Simulation summary

trigonal Be2VN3 (P-3m1, no. 164)
functional: r²SCAN
computed E_gap: 0.0 eV

rhombohedral ordered Sn0.5Ge0.5Te (R3m, no. 160)
functional: HSE06 with spin-orbit coupling
computed E_gap: 0.4 eV

orthorhombic LuAgSe2 (P212121, no. 19)
functional: HSE
computed E_gap: 2.0 eV

PdBrCl (I-4)
functional: HSE
computed E_gap: 2.1 eV

Cs2AuTlGe4 (Pmmn)
functional: HSE
computed E_gap: 0.5 eV

monoclinic Hg2InTaO6 (P21/c, no. 14)
functional: HSE
computed E_gap: 2.2 eV

hexagonal YNi4Si (P6/mmm, no. 191)
functional: r²SCAN
computed E_gap: 0.0 eV

rhombohedral Ca3V2O8 (tricalcium divanadate) (R-3m, no. 166)
functional: HSE
computed E_gap: 5.0 eV
measured: Ca3V2O8 (R3c): optical gap = 3.55 eV (powder, UV-vis diffuse reflectance onset)

rhombohedral SrPb2WO6 (R3, no. 146)
functional: HSE
computed E_gap: 3.5 eV

LiHgPO4 (P-421m)
functional: HSE
computed E_gap: 3.7 eV

hexagonal CaMo2B6 (P6/mmm, no. 191)
functional: GGA-PBE
computed E_gap: 0.0 eV

hexagonal NaAu2In (P63/mmc, no. 194)
functional: r²SCAN
computed E_gap: 0.0 eV

cubic LiSrSb (F-43m, no. 216)
functional: HSE
computed E_gap: 2.3 eV

triclinic Ba9Hf7O21(OH)4 (P1, no. 1)
functional: HSE
computed E_gap: 5.0 eV

tetragonal ThNbAsH (P4/nmm, no. 129)
functional: r²SCAN
computed E_gap: 0.0 eV

orthorhombic DyAuGa (Pnma, no. 62)
functional: GGA-PBE
remark: 4f levels left out
computed E_gap: 0.0 eV

Ba4AgBiTe2 (I4/mmm)
functional: HSE
computed E_gap: 1.2 eV

orthorhombic ZrCl2 (zirconium(II) chloride) (Pnma, no. 62)
functional: HSEsol
computed E_gap: 1.1 eV

tetragonal Li2ZnSi4 (I-4, no. 82)
functional: r²SCAN
computed E_gap: 0.3 eV

Cs2MnAuCl6 (I4/mmm)
functional: r2SCAN+U
computed E_gap: 0.1 eV

beta-tricalcium dinitride
functional: r2SCANh
computed E_gap: 1.8 eV
measured: Ca3N2 (α, anti-bixbyite, Ia-3): band gap = 1.55 eV

rhombohedral CoAlF6 (R-3, no. 148), spin polarization neglected
functional: r2SCAN+U
computed E_gap: 3.4 eV

βII-lithium zinc orthosilicate
functional: HSE
computed E_gap: 5.8 eV

tetragonal Cu2ZnTiS4 (P-42m, no. 111)
functional: HSE
computed E_gap: 2.7 eV

LuPdAu (I4mm)
functional: r²SCAN
computed E_gap: 0.0 eV

hexagonal Os2B3 (P63/mmc, no. 194)
functional: GGA-PBE
computed E_gap: 0.0 eV

monoclinic ordered Cs1.5Li0.5AgBi (C2/m, no. 12)
functional: HSE
computed E_gap: 1.6 eV

monoclinic UTiO4 (P2/c, no. 13)
functional: r²SCAN
computed E_gap: 0.5 eV

orthorhombic Na2PbI4 (Cmmm, no. 65)
functional: DD-r2SCANH with spin-orbit coupling
computed E_gap: 3.7 eV

monoclinic Cu5Mn4F18 (C2, no. 5)
functional: r²SCAN
computed E_gap: 0.4 eV

NiPa2O6 (P42/mnm)
functional: r2SCAN+U
computed E_gap: 3.3 eV

CrAl (Cmmm), no spin
functional: r²SCAN
computed E_gap: 0.0 eV